Cr1 N5 Ti3 Zr1 (space group I4mm) | PBE | density of states within about 0.2 eV of the Fermi level 0.381 states/eV per atom | spin polarisation near the Fermi level -12.74 % | largest spin moment on one atom 2.087 μB
ordered Mg₀.₅Zn₀.₅Te (space group P3m1) | PBEsol | formation energy -0.59 eV/atom
C2 Cr1 Ta1 (space group P4/mmm) | rSCAN | density of states within about 0.2 eV of the Fermi level 0.212 states/eV per atom | mean Fermi velocity 5.926 10⁵ m/s | spin polarisation near the Fermi level 21.00 % | largest spin moment on one atom 2.581 μB
zincblende NbN | PET-MAD-S 1.6 (machine-learned potential) | volume 13.4 Å³/atom [experiment: NbN (Fm-3m): volume 10.50 Å³/atom (diffraction)]
ordered WSe₀.₅Te₁.₅ (space group P3m1), at 6 GPa | PBE+D3(BJ) | theoretical smallest direct gap 0.882 eV
ordered Hf₀.₆Zr₀.₄N (space group R-3m) | PET-OMAD-S (machine-learned potential) | elastic constant C44 195.6 GPa | Poisson's ratio (Hill average) 0.258 | longitudinal speed of sound in a polycrystal 6.315 km/s | transverse speed of sound in a polycrystal 3.608 km/s | elastic Debye temperature 528.2 K
N3 Ta1 Zr2 (space group I4/mmm), +1.5% uniaxial strain along [100] | PET-MAD-S 1.6 (machine-learned potential) | energy relative to the unstrained cell 2.014 meV/atom | uniaxial stress, positive in tension 3.653 GPa
N2 Nb1 Zr1 (space group P4/mmm), +1% biaxial strain in the (001) plane | MACE-MPA-0 (machine-learned potential) | energy relative to the unstrained cell 4.035 meV/atom | mean in-plane stress, positive in tension 5.396 GPa
S1 Y1 (space group Fm-3m), on the lattice of YSe | LDA | theoretical band gap 0.00 eV [experiment: unstrained S1 Y1 (Fm-3m): band gap 0 eV (a metal, no gap)]
Ca1 Cu2 Si1 Te4 (space group I-42m) | PBEsol | formation energy -0.33 eV/atom
Al2 O6 Sn1 Sr1 (space group I-42m), at 4 GPa | r2SCAN | electron effective mass 0.39 m_e
ordered PbZr₀.₅Ti₀.₅O₃ (space group P4mm), -2% uniaxial strain along [001] | PBE (remark: doubtful) | static dielectric constant 108.5 [experiment: PbZr0.5Ti0.5O3 (tetragonal perovskite, mainly c-axis oriented, slight rhombohedral content, P4mm): static permittivity 250 (film, along c, 300 K, LCR meter)]
CuPt-ordered Ga2PAs (space group R3m) | PBEsol | volume 21.7 Å³/atom
cubic NbC | RPBE+SOC | volume 11.4 Å³/atom [experiment: volume 11.16 Å³/atom (diffraction)]
Cu1 Pd2 Sn1 (space group P-6m2) | RPBE | density of states within about 0.2 eV of the Fermi level 0.407 states/eV per atom | mean Fermi velocity 6.313 10⁵ m/s
InGa3Te2Se2 (space group P3m1) | r2SCAN+D3(BJ)-ATM | electron effective mass 0.13 m_e
ordered InSe₀.₆₂₅S₀.₃₇₅ (space group P3m1), +2.25% shear strain between [1-100] and [11-20] | PBE+D3(BJ) | mean distance to the nearest neighbour 2.604 Å | shortest distance from Se to its first shell of neighbours 2.637 Å | longest distance from Se to its first shell of neighbours 2.647 Å
As2 Eu1 In2 (space group P6₃/mmc), +1% uniaxial strain along [1-100] | MACE-MPA-0 (machine-learned potential) | energy relative to the unstrained cell 0.552 meV/atom | uniaxial stress, positive in tension 0.617 GPa
SnGe3Si2N8 (space group Pm), +2.25% shear strain between [001] and [010] | PBEsol | electron effective mass 0.31 m_e
Ga5AlAs6 (space group P-4m2), at 6 GPa | PBEsol | hole mass (harmonic mean over directions) 0.145 m_e
Ba1 Nb1 O6 Sr1 Zr1 (space group Pmmm) | MACE-MPA-0 (machine-learned potential) (remark: without LO-TO splitting) | highest zone-center phonon 621 cm-1
rock-salt InN (space group Fm-3m) | PBE (remark: doubtful) | density of states within about 0.2 eV of the Fermi level 0.027 states/eV per atom
Fe1 Ge1 Si1 (space group Fmmm), +1.5% biaxial strain in the (001) plane | PBEsol | volume 13.2 Å³/atom
Al1 P1 (space group P-6m2) | r2SCAN | bulk modulus 96 GPa [experiment: Al1 P1 (F-43m): bulk modulus 95 GPa]